Calculated properties

monoclinic HgRuSr2O6 (C2/m) was studied in GGA-PBEsol, where its lowest zone-centre optic mode frequency (negative when imaginary) equals 71.24 cm-1.
Within r²SCAN, ceria (CeO2) (Fm-3m) (+3% shear strain between [001] and [110]) is found to have a lowest zone-centre optic mode frequency (negative when imaginary) of 261.1 cm-1, an orientationally averaged electronic relative permittivity ε_r,∞ of 6.918 and a n_∞ (orientational average) of 2.630. When unstrained CeO2 (Fm-3m) is measured, the electronic permittivity is 5.31 (single crystal, transmissivity and reflectivity) and the refractive index is 2.42 (at 589 nm).